First-principles data

AuAgSn₂ in P3̄m1, No. 164 | LDA | ΔEf: -0.13 eV per atom
V₃Co₂NiSi₃ in P3m1, No. 156, neutral silicon vacancy (next to 4 Co), 36 atoms/cell | PBE | density of states within about 0.4 eV of the Fermi energy: 0.615 states/eV per atom | DOS spin polarization near EF: 5.45 % | cell spin magnetic moment: 2.122 μB | max. atomic spin moment ms: 0.600 μB
silica in Pna2₁, No. 33, neutral oxygen vacancy (site 1 of 2), oxygen-rich, 24 atoms/cell | PBE+D3 (remark: doubtful: it includes the strain energy of another functional's geometry) | formation energy E_f: 5.10 eV
B2 ScAg in Pm3̄m, No. 221 | PBE (remark: doubtful: the average over energy may be far from the value at the Fermi level itself, and can even change the other way) | density of states within about 0.4 eV of the Fermi energy: 1.004 states/eV per atom
aluminum nitride, thin (110)-oriented layer, thickness ≈ 11 Å | PBEsol | electron affinity χ: 3.06 eV
GeSi4 in Cm, neutral Ge interstitial, 30-atom cell | PBE | computed energy of the lowest unoccupied state relative to the highest occupied state: 0.000 eV
PtSSe in P3m1, No. 156, 2D sheet, 3 layers thick | PBEsol (remark: doubtful) | valence band maximum below the vacuum level: 4.52 eV
SnSiO₄ in Cmmm, No. 65, chlorine-for-oxygen substitution (4-fold site), on 1 of 16 sublattice sites | PBEsol | computed maximum gap around the Fermi energy: 0.754 eV | computed energy of the lowest unoccupied state relative to the highest occupied state: 0.000 eV
KLaTi₂O₆ in Cm, No. 8, neutral titanium vacancy (site 1 of 2), 30 atoms/cell | PBE | average nearest-neighbor outward relaxation at the defect site: 0.146 Å | maximum atomic displacement in the host lattice: 0.386 Å
α-lithium gallate, fluorine-for-oxygen substitution, on 1 of 14 sublattice sites | r²SCAN | substitution energy: 2.10 eV
In₂SeS in P6₃mc, No. 186, 2D sheet, 3 layers thick | HSE06@PBE (remark: doubtful) | valence band maximum below the vacuum level: 5.87 eV
ScInN2 in R-3m | r²SCAN (remark: doubtful: it includes the strain energy of another functional's geometry) | ΔEf: -1.04 eV per atom
NbWMo₂S₈ in P3m1, No. 156, neutral sulfur vacancy (site 6 of 8), 36 atoms/cell | rev-vdW-DF2 | density of states within about 0.4 eV of the Fermi energy: 0.252 states/eV per atom
PtTe in R3̄m, No. 166 | PBE | lattice constant a: 4.029 Å | cell length c: 20.37 Å [measured: a = 3.953, c = 19.794 Å (single crystal, 200 K, single-crystal X-ray diffraction)]
trigonal Te in P3121, (0001) surface, 6.0 Å film | PBE | valence band maximum below the vacuum level: 5.64 eV [measured: Te (P3121): ionisation energy = 4.9 eV (photoemission threshold)]
TaVTi2O8 in Immm | PBE | mass per unit volume: 5.762 g cm⁻³ | average distance from each atom to its closest neighbor: 1.982 Å | lattice constant a: 5.988 Å | unit cell dimension b: 6.590 Å | cell length c: 6.654 Å | average distance between Ta and its 6 nearest neighbours: 2.000 Å
Sc₂AlN₃ in P2/m, No. 10, carbon-for-nitrogen substitution (site 2 of 4), doped with 16.7% carbon | PBE | computed energy of the lowest unoccupied state relative to the highest occupied state: 0.000 eV | computed maximum gap around the Fermi energy: 0.223 eV
ZnSiN2 in R3m, (11-20) surface, 6.1 Å film | PET-MAD-S 1.6+D3(BJ) (machine-learned potential) | E_surf: 1.52 J m⁻²
lithium niobite (LiNbO₂) | HSE03 | computed maximum gap around the Fermi energy: 2.217 eV | computed energy of the lowest unoccupied state relative to the highest occupied state: 2.217 eV
B2 NiMn in Pm-3m | PBEsol | total magnetic moment per atom: 2.20 μB per atom
OsCoSb₄ in P2/m, No. 10, (1 1 0)-oriented surface, 8.5 Å thick | PBE (remark: doubtful: it includes the strain energy of another functional's geometry) | E_surf: 1.05 J m⁻²
HfTiZr₂O₈ in C222, No. 21, yttrium-for-zirconium substitution, on 1 of 6 sublattice sites | r²SCAN | lattice constant a: 5.634 Å | unit cell dimension b: 10.48 Å | cell length c: 5.587 Å | mean distance between the dopant and its 6 nearest neighbours: 2.237 Å | volume change per atom: 1.723 %
vacancy-ordered double perovskite cesium hexabromoplatinate in Fm3̄m, No. 225 | PBEsol | lattice constant a: 10.62 Å | mass per unit volume: 5.220 g cm⁻³ | average distance from each atom to its closest neighbor: 2.761 Å | shortest interatomic distance: 2.476 Å [measured: a = 10.65 Å (K2PtCl6 type)]
rock-salt RbBr in Fm-3m, (110) surface, 12.1 Å film | PBEsol | electron affinity χ: 1.70 eV
aluminum tantalate in I4₁md, No. 109, (1 1 0)-oriented surface, 9.2 Å thick | HSE06@PBE | computed band gap Eg: 5.00 eV
platinum | EAM (force field) | incompressibility: 281 GPa [measured: bulk modulus = 276.4 GPa (300 K)]
Sr₂VO₄, thin (001)-oriented layer, ~13 Å thick, outermost Sr replaced by Ca | PBEsol | average distance from each atom to its closest neighbor: 2.076 Å | distance between the outermost atomic planes: 10.18 Å | distance from a substituent to the closest unsubstituted atom of the slab: 2.476 Å
zirconium titanate in P2/c, No. 13, (0 0 1)-oriented surface, 12.7 Å thick | PBE+U | E_surf: 1.07 J m⁻²
Janus SnSSe in P3m1, No. 156, 2D sheet, 4 layers thick | PBEsol+D3 (remark: doubtful) | valence band maximum below the vacuum level: 6.32 eV
lead fluoride in Fm3̄m, No. 225, (1 1 1)-oriented surface, 13.8 Å thick | TPSS | computed minimum direct band gap: 4.529 eV [measured: bulk PbF2 (cubic, Fm-3m): band gap = 5.0 eV]
MgPbF4 in P4/mmm | PBEsol | volume: 13.4 Å^3/atom
TaNbAsP in Pc, No. 7, (0 1 0)-oriented surface, 14.5 Å thick | r²SCAN | electron affinity χ: 3.94 eV